Calculated properties

Fe2K3O4Cl (space group C222) was studied in GGA-PBE, where its cell volume per atom equals 23.1 Å^3/atom. Within r²SCAN, BeBaB2O5 (space group P21) is found to have a cell volume per atom of 11.4 Å^3/atom. In experiments on In4Cu3Sr8N5 (Immm), the volume is 22.43 Å³/atom (diffraction). Within GGA-PBE, In4Cu3Sr8N5 (space group Immm) is found to have a cell volume per atom of 22.9 Å^3/atom. TlSn2Br5 (space group I4/mcm) was studied in HSE06+D3, where its cell volume per atom equals 30.9 Å^3/atom. In experiments on Na2CuP4O12 (C2/c), the volume is 12.63 Å³/atom (diffraction). Na2CuP4O12 (space group C2/c) was studied in r²SCAN, where its cell volume per atom equals 12.8 Å^3/atom. When K2SiF6 (P63mc) is measured, the volume is 14.16 Å³/atom (diffraction). Within r²SCAN, hexagonal K2SiF6 is found to have a cell volume per atom of 13.8 Å^3/atom. LiTiO5As (space group Aem2) was studied in r²SCAN, where its cell volume per atom equals 11.8 Å^3/atom. NiScAs (space group R3m) was studied in r²SCAN, where its cell volume per atom equals 15.7 Å^3/atom. Within r²SCAN, BaScBO6C (space group P21/m) is found to have a cell volume per atom of 11.9 Å^3/atom. eta-Ni2Nb4C was studied in r²SCAN+rVV10, where its cell volume per atom equals 14.1 Å^3/atom. Within r²SCAN+rVV10, Pb2SeCl2 (space group P-3m1) is found to have a cell volume per atom of 29.4 Å^3/atom. Measurements on IrLu (Pm-3m) find a volume of 18.46 Å³/atom (diffraction). Within GGA-PBE, B2 IrLu is found to have a cell volume per atom of 19.0 Å^3/atom. Sn3TiCs2O9 (space group P63/m) was studied in r²SCANh, where its cell volume per atom equals 17.7 Å^3/atom. Experiment gives TiOCl (Pmmn) a volume of 17.14 Å³/atom (diffraction). Within r²SCAN+U, TiOCl (space group Pmmn) is found to have a cell volume per atom of 17.9 Å^3/atom. Within HSE, AlSrAsS (space group P3m1) is found to have a cell volume per atom of 25.6 Å^3/atom. LiMnF3 (space group P1) was studied in r²SCAN, where its cell volume per atom equals 11.1 Å^3/atom. KIF3 (space group P42/mmc) was studied in GGA-PBE, where its cell volume per atom equals 32.0 Å^3/atom. V5O11 (space group P-1) was studied in r²SCAN+U, where its cell volume per atom equals 12.7 Å^3/atom. AlScSrO4 (space group Pnma) was studied in r²SCAN, where its cell volume per atom equals 14.1 Å^3/atom. Within r²SCAN, Mg2(SO4)(TeO3) (space group P1) is found to have a cell volume per atom of 14.1 Å^3/atom. BeLi2TeBr2 (space group R3m) was studied in r²SCAN, where its cell volume per atom equals 24.2 Å^3/atom. RuSiP3 (space group P-1) was studied in r²SCAN, where its cell volume per atom equals 16.0 Å^3/atom. Within r²SCAN, RhRu2V (space group Cmcm) (no spin) is found to have a cell volume per atom of 13.4 Å^3/atom. Within r²SCAN, Ni2EuGe2 (space group I4/mmm) is found to have a cell volume per atom of 16.9 Å^3/atom.